Formula	Symmetry	expt.	Theory	Remark	Result
FeCrO4F	C2/c, monoclinic	-	DFT-HSE06	-	ion-clamped dielectric constant 4.14; index of refraction (n) 2.04; optical birefringence 0.252; reflectivity below the band gap 0.116; electronic dipole polarizability 11.3 Å³ per formula unit
Ba3YB9O18	P63/m	-	DFT-HSE06	-	ion-clamped dielectric constant 2.75; index of refraction (n) 1.66; optical birefringence 0.113; reflectivity below the band gap 0.061; electronic dipole polarizability 33.4 Å³ per formula unit
Sr2ZrO4	Pbam, orthorhombic	-	DFT-r2SCAN	-	ion-clamped dielectric constant 3.80; ε_ionic 22.0; index of refraction (n) 1.95; optical birefringence 0.092; reflectivity below the band gap 0.104; electronic dipole polarizability 12.1 Å³ per formula unit
Sr2InSbS5	Cmc21	-	r²SCAN and r²SCAN+rVV10	has imaginary modes	ion-clamped dielectric constant 6.73; index of refraction (n) 2.59; optical birefringence 0.291; reflectivity below the band gap 0.197; electronic dipole polarizability 34.6 Å³ per formula unit; highest polar longitudinal optical phonon frequency 362 1/cm
SeS	C2, monoclinic	-	DFT-HSE06	-	ion-clamped dielectric constant 5.77; index of refraction (n) 2.40; optical birefringence 0.640; reflectivity below the band gap 0.170; electronic dipole polarizability 7.96 Å³ per formula unit
CuAlSnS4	Imma, orthorhombic	-	DFT-HSE06	-	ion-clamped dielectric constant 7.05; index of refraction (n) 2.66; optical birefringence 0.012; reflectivity below the band gap 0.205; electronic dipole polarizability 21.2 Å³ per formula unit
Sr2BN2Br	R-3m	-	DFT-HSE06	-	ion-clamped dielectric constant 3.27; index of refraction (n) 1.81; optical birefringence 0.088; reflectivity below the band gap 0.083; electronic dipole polarizability 13.4 Å³ per formula unit
CsCl-type SrTe	Pm-3m	SrTe (Fm-3m): refractive index 2.408 (at 589 nm)	DFT-HSE06	-	ion-clamped dielectric constant 6.78; index of refraction (n) 2.60; optical birefringence 0.000; reflectivity below the band gap 0.198; electronic dipole polarizability 10.5 Å³ per formula unit
orthorhombic Bi2MoO6	-	-	DFT-r2SCAN	-	ion-clamped dielectric constant 5.82; ε_ionic 34.4; index of refraction (n) 2.41; optical birefringence 0.096; reflectivity below the band gap 0.171; electronic dipole polarizability 18.5 Å³ per formula unit
IrSbSe4	C2/m, monoclinic	-	r²SCAN and r²SCAN+rVV10	-	ion-clamped dielectric constant 13.4; ε_ionic 4.35; index of refraction (n) 3.65; optical birefringence 0.873; reflectivity below the band gap 0.325; electronic dipole polarizability 27.5 Å³ per formula unit
double perovskite LiLa2SbO6	-	-	DFT-r2SCAN	-	ion-clamped dielectric constant 4.14; ε_ionic 17.2; index of refraction (n) 2.04; optical birefringence 0.036; reflectivity below the band gap 0.116; electronic dipole polarizability 15.7 Å³ per formula unit
Zn2SnSiP4	I-4	-	DFT-r2SCAN	-	ion-clamped dielectric constant 9.99; ε_ionic 2.13; index of refraction (n) 3.16; optical birefringence 0.011; reflectivity below the band gap 0.270; electronic dipole polarizability 29.6 Å³ per formula unit
CaSO4	P6222, hexagonal	refractive index 1.505 (soluble anhydrite); CaSO4 (anhydrite, Cmcm): electronic permittivity 2.5 (polycrystal, optical frequencies), size of the birefringence 0.044 (single crystal, average value for the natural mineral)	DFT-HSE06	-	ion-clamped dielectric constant 2.28; index of refraction (n) 1.51; optical birefringence 0.061; reflectivity below the band gap 0.041; electronic dipole polarizability 6.31 Å³ per formula unit
Ba2Cu2O3	C2/m, monoclinic	-	DFT-r2SCAN	-	ion-clamped dielectric constant 4.21; ε_ionic 5.76; index of refraction (n) 2.05; optical birefringence 0.033; reflectivity below the band gap 0.119; electronic dipole polarizability 18.2 Å³ per formula unit
Ga2Te2Se	Cc	-	DFT-HSE06	-	ion-clamped dielectric constant 8.07; index of refraction (n) 2.84; optical birefringence 0.138; reflectivity below the band gap 0.230; electronic dipole polarizability 24.6 Å³ per formula unit
YF3	P63/m, hexagonal	YF3 (Pnma): electronic permittivity 2.397 (along b, 295 K, polarized infrared reflectance), refractive index 1.46 (at 2500 nm)	DFT-HSE06	-	ion-clamped dielectric constant 2.29; index of refraction (n) 1.51; optical birefringence 0.048; reflectivity below the band gap 0.042; electronic dipole polarizability 3.84 Å³ per formula unit
perovskite RbCaH3	-	-	DFT-HSE06	-	ion-clamped dielectric constant 2.95; index of refraction (n) 1.72; optical birefringence 0.000; reflectivity below the band gap 0.070; electronic dipole polarizability 8.64 Å³ per formula unit
Co2(TeO3)Cl2	P21/m, monoclinic	-	DFT-HSE06	-	ion-clamped dielectric constant 3.99; index of refraction (n) 2.00; optical birefringence 0.182; reflectivity below the band gap 0.111; electronic dipole polarizability 15.7 Å³ per formula unit
cubic ZrO2	Fm-3m	electronic permittivity 4.8 (cubic), refractive index 2.17 (cubic); ZrO2 (baddeleyite, P21/c): size of the birefringence 0.07 (greatest minus least index)	DFT-r2SCAN	-	ion-clamped dielectric constant 5.32; ε_ionic 34.5; index of refraction (n) 2.31; optical birefringence 0.000; reflectivity below the band gap 0.156; electronic dipole polarizability 4.64 Å³ per formula unit
WMoO4	Cmmm, orthorhombic	-	PBEsol+U	-	ion-clamped dielectric constant 7.59; ε_ionic 15.2; index of refraction (n) 2.76; optical birefringence 0.768; reflectivity below the band gap 0.219; electronic dipole polarizability 11.5 Å³ per formula unit
Ca3Si8P14	P21/c	-	DFT-r2SCAN	-	ion-clamped dielectric constant 9.77; ε_ionic 4.06; index of refraction (n) 3.13; optical birefringence 0.134; reflectivity below the band gap 0.265; electronic dipole polarizability 91.8 Å³ per formula unit
SrSnV2O8	C2/c, monoclinic	-	DFT-HSE06	-	ion-clamped dielectric constant 3.34; index of refraction (n) 1.83; optical birefringence 0.069; reflectivity below the band gap 0.086; electronic dipole polarizability 18.6 Å³ per formula unit
spinel Y2CdS4	Fd-3m, cubic	-	DFT-HSE06	-	ion-clamped dielectric constant 5.25; index of refraction (n) 2.29; optical birefringence 0.000; reflectivity below the band gap 0.154; electronic dipole polarizability 24.6 Å³ per formula unit
KGaS2	C2/c, monoclinic	-	DFT-r2SCAN	-	ion-clamped dielectric constant 4.00; ε_ionic 8.61; index of refraction (n) 2.00; optical birefringence 0.100; reflectivity below the band gap 0.111; electronic dipole polarizability 11.9 Å³ per formula unit
CoGaAlO4	P41	-	DFT-HSE06	-	ion-clamped dielectric constant 3.63; index of refraction (n) 1.91; optical birefringence 0.008; reflectivity below the band gap 0.097; electronic dipole polarizability 7.65 Å³ per formula unit
Ba3NbF10	Cmcm, orthorhombic	-	r²SCAN and HSE06	-	ion-clamped dielectric constant 2.43; ε_ionic 7.14; index of refraction (n) 1.56; optical birefringence 0.024; reflectivity below the band gap 0.048; electronic dipole polarizability 16.9 Å³ per formula unit
MgIn2HfO6	R3	-	DFT-r2SCAN	-	ion-clamped dielectric constant 4.06; ε_ionic 9.55; index of refraction (n) 2.02; optical birefringence 0.060; reflectivity below the band gap 0.113; electronic dipole polarizability 14.6 Å³ per formula unit
weberite-type Gd3NbO7	C2221, orthorhombic	-	DFT-HSE06	-	ion-clamped dielectric constant 4.25; index of refraction (n) 2.06; optical birefringence 0.044; reflectivity below the band gap 0.120; electronic dipole polarizability 18.8 Å³ per formula unit
AlNb3(AsO4)6	R3	-	DFT-HSE06	-	ion-clamped dielectric constant 3.19; index of refraction (n) 1.79; optical birefringence 0.024; reflectivity below the band gap 0.080; electronic dipole polarizability 51.3 Å³ per formula unit
Ni2Ge3O8	C2/m, monoclinic	-	DFT-HSE06	-	ion-clamped dielectric constant 3.77; index of refraction (n) 1.94; optical birefringence 0.080; reflectivity below the band gap 0.103; electronic dipole polarizability 15.2 Å³ per formula unit
AuScSnS3	Pnma	-	DFT-HSE06	-	ion-clamped dielectric constant 10.1; index of refraction (n) 3.17; optical birefringence 0.147; reflectivity below the band gap 0.271; electronic dipole polarizability 24.0 Å³ per formula unit
CuV4O11	Cm, monoclinic	-	DFT-HSE06	-	ion-clamped dielectric constant 5.34; index of refraction (n) 2.31; optical birefringence 0.297; reflectivity below the band gap 0.157; electronic dipole polarizability 25.9 Å³ per formula unit